monoclinic ordered CdS₀.₅Se₀.₅ (Cm), Cm chemical order, 50% hetero-pairs; PET-OMAD-S (machine-learned potential); V/N: 26 Å3/atom
tetragonal Ta₂Se₈I (I422), (001) in-plane biaxial strain of +0.8%; DFT-PBE; V/N: 29 Å3/atom
hexagonal CsCoCl₃ (cesium cobalt trichloride) (P6₃/mmc); DFT-PBE; V/N: 28 Å3/atom; vs lab value: volume 27.09 Å³/atom (diffraction)
ZnCd3Se2Te2 (P3m1); AM05; V/N: 30 Å3/atom
BaAl2SnO6 (I-42m); rigid-ion Morse (force field); V/N: 11 Å3/atom
BaPbTi2O6 (Amm2), -1.5% biaxial strain in the (001) plane; DFT-PBE; V/N: 13 Å3/atom
monoclinic ordered Mg₀.₃₇₅Cd₀.₆₂₅O (Pm); DFT (LDA); V/N: 14 Å3/atom
monoclinic Ge₂Si (Pm); DFT-PBE; V/N: 23 Å3/atom
orthorhombic CoRu₅NbTa (Immm), uniaxial [100] strain of +3%; DFT-PBE; V/N: 15 Å3/atom
monoclinic Cr₂Ag₃NaO₆ (Pc); PBE+U; V/N: 14 Å3/atom
pre-perovskite PbTiO3 (I4/m); DFT-PBEsol; V/N: 14 Å3/atom; vs lab value: volume 14.65 Å³/atom (293 K, diffraction)
rock-salt TiN (Fm-3m); DFT-PBE; V/N: 10 Å3/atom; vs lab value: volume 9.51 Å³/atom (diffraction)
monoclinic ordered Hf₀.₅Zr₀.₅O₂ (Pc), external pressure of 5 GPa; PET-OMat-S (machine-learned potential); V/N: 11 Å3/atom
monoclinic ZrSi₃C₄ (Pm), external pressure of 3 GPa; PET-OMat-S (machine-learned potential); V/N: 13 Å3/atom
trigonal Zn₂SrSb₂ (P3̄m1); RPBE+SOC; V/N: 29 Å3/atom; vs lab value: volume 27.06 Å³/atom (diffraction)
orthorhombic SnGeSi (Imm2), (100) in-plane biaxial strain of -1.6%; CHGNet 0.3.0 (machine-learned potential) (remark: doubtful: it relaxed to a cell whose proportions differ from the given one's by over 8%); V/N: 26 Å3/atom
orthorhombic TiSiO₄ (titanium orthosilicate) (Pmma), (001) in-plane biaxial strain of +2.25%; PET-OMat-S (machine-learned potential); V/N: 21 Å3/atom
trigonal InCuCs₂Cl₆ (P3̄m1); PET-OMAD-S (machine-learned potential); V/N: 28 Å3/atom
monoclinic Sc₂GeSiO₇ (Cm), (010) in-plane biaxial strain of +1.6%; rigid-ion Morse (force field); V/N: 12 Å3/atom
NbPtS4 (P2/m); PBE+D3(BJ); V/N: 19 Å3/atom
rhombohedral MoTiNa₂O₆ (R3), (0001) in-plane biaxial strain of -1.5%; PET-OMAD-S (machine-learned potential); V/N: 11 Å3/atom
monoclinic TaLaBa₂O₆ (C2/m), (001) in-plane biaxial strain of -2%; PW91; V/N: 16 Å3/atom
trigonal Ga₂SiTe (P3m1), (0001) in-plane biaxial strain of +2%; r2SCAN+rVV10; V/N: 26 Å3/atom
ZrMoRu2N2 (P4mm); DFT-PBEsol; V/N: 13 Å3/atom
orthorhombic AlB₅N₆ (Amm2); GFN1-xTB (tight binding) (remark: doubtful: it relaxed to a cell whose proportions differ from the given one's by over 8%); V/N: 11 Å3/atom
tetragonal MoTiLi₂O₆ (P4/mmm), external pressure of 5 GPa; DFT-PBE; V/N: 11 Å3/atom
rhombohedral ordered Sc₀.₈Al₀.₂N (R3̄m); DFT (LDA); V/N: 10 Å3/atom
monoclinic Sb₃AlPAs₃ (Pm); PET-OMAD-S (machine-learned potential); V/N: 23 Å3/atom
ScInYN3 (P-3m1), -0.75% biaxial strain in the (0001) plane; DFT-PBE; V/N: 13 Å3/atom
trigonal InBSb₂ (P3m1); DFT (LDA); V/N: 25 Å3/atom
rhombohedral SnPbMg₂Li₄ (R3̄m), uniaxial [0001] strain of +3%; MACE-MPA-0 (machine-learned potential); V/N: 20 Å3/atom
cubic Pd₂CoFe (Fm3̄m); EAM (force field); V/N: 13 Å3/atom